Calculated properties

Crystal & Symmetry & Case & lab value & Theory & Remark & Result \\
\hline
V8Bi7TlO32 & P1 & no spin & - & r²SCAN & - & formation energy from the elements -2.06 eV/atom \\
ZnTi2N & P-3m1 & - & - & revTPSS & - & volume per atom 12.8 Å3/atom \\
Zr2Fe3Ni & R-3m & - & - & r²SCAN & - & formation energy from the elements -0.21 eV/atom \\
HgTe7 & P3_121 & - & - & r²SCAN+rVV10 & - & ρ 6.81 g/cm^3; decomposition energy ΔEd (compound minus competing phases) 8 meV atom⁻¹; cohesion energy 2.32 eV/atom \\
In2O2F4 & C2/m & - & - & r²SCAN+rVV10 & - & volume per atom 13.2 Å3/atom \\
CoFeHfScSi2 & Pmn2_1 & - & - & r²SCAN & - & ρ 7.51 g/cm^3; decomposition energy ΔEd (compound minus competing phases) 30 meV atom⁻¹; cohesion energy 5.56 eV/atom; density of states at the Fermi level 0.37 per eV per atom \\
TiZr2C3 & C2/m & (1 0 -1) face & - & r²SCAN & - & surface energy γ 1.67 J m-2 \\
EuHg6P16Se & P1 & - & - & r²SCAN+rVV10 & - & formation energy from the elements -0.09 eV/atom \\
Zr2Hf2N5H & C2 & - & - & PBEsol & - & ρ 8.90 g/cm^3; decomposition energy ΔEd (compound minus competing phases) 28 meV atom⁻¹; density of states at the Fermi level 0.17 per eV per atom \\
Hf2Sc3B4N3 & P6_3mc & (0001) face & - & r²SCAN & - & surface energy γ 2.99 J m-2 \\
SnCaTeSe & P4/mmm & - & - & r²SCAN+rVV10 & - & volume per atom 29.4 Å3/atom \\
Zn2NH2F3 & C2 & - & - & HSE06 & - & calculated direct gap Eg^dir 5.33 eV; ρ 2.76 g/cm^3; decomposition energy ΔEd (compound minus competing phases) 25 meV atom⁻¹ \\
Ga4PtRu2 & I4/mmm & (1 0 5) face & - & r²SCAN & - & surface energy γ 1.51 J m-2 \\
bismuth orthotantalate & P2/c & - & - & r²SCAN & - & magnetization M 0.00 μB/atom \\
Sn2(AsO4)(PO4)(OH)2·2H2O & P1 & (011) surface & - & r²SCAN & may be polar & surface energy γ 0.56 J m-2 \\
W6PoSe5S6 & C2/m & - & - & r²SCAN+D4 & - & formation energy from the elements -0.67 eV/atom \\
Cd2BeO3 & Cmc21 & - & - & G0W0 from r²SCAN (with r²SCAN's spin-orbit coupling added) & - & calculated minimum direct band gap (G0W0+SOC) 2.67 eV; calculated G0W0+SOC direct–fundamental gap difference 0.28 eV \\
In2PbSrGe8N14 & P1 & - & - & r²SCAN & - & ionisation energy of a hydrogen-like donor 6.9 meV; effective Bohr radius of a hydrogenic donor 42.8 Å; ε_static (point-charge screening) 24.4 \\
Ce2O9P2 & Cmce & - & - & r²SCAN+U & - & volume per atom 15.6 Å3/atom \\
magnesium dioxide & Pnnm & - & MgO2 (Pa-3): optical gap 4.41 eV (nanostructure, UV-Vis absorption) & HSE06 & - & calculated electronic band gap 5.68 eV \\
SnMg2SiN4 & Pc & - & - & HSE06 & - & calculated electronic band gap 3.66 eV \\
LaIr2Ge2 & P4/nmm & (100) surface & - & r²SCAN & - & surface energy γ 1.34 J m-2 \\
Tc2TlO8 & P-1 & - & - & r²SCAN+rVV10 & - & bulk modulus B0 16 GPa \\
ZnMgTe2 & I-42d & - & - & r²SCAN & - & formation energy from the elements -0.80 eV/atom \\
Hf & Amm2 & - & Hf (P63/mmc): volume 22.38 Å³/atom (diffraction) & r²SCAN & - & volume per atom 22.7 Å3/atom \\
NbZr2Si2 & P4/mbm & - & - & r²SCAN & - & bulk modulus B0 159 GPa \\
YZr15O12N13 & R3 & - & - & r²SCAN & - & ρ 5.74 g/cm^3; decomposition energy ΔEd (compound minus competing phases) 45 meV atom⁻¹; cohesion energy 7.18 eV/atom \\
Be2Si2C3 & P-4m2 & - & - & r²SCAN & - & bulk modulus B0 220 GPa \\
PdAsSe & P2_13 & (1 0 0) face & - & r²SCAN & - & r2SCAN molecular adsorption energy of H2S -0.27 eV \\
SrNb3F9 & P-1 & - & - & r²SCAN & - & volume per atom 14.7 Å3/atom \\
NiMgO2 & P4/mmm & start: r²SCAN & - & DFT (r²SCAN) & - & energy gap Eg of the r²SCAN calculation used as input to G₀W₀ 2.49 eV \\
Cr6C5 & C2/m & - & - & r²SCAN & - & magnetization M 0.00 μB/atom \\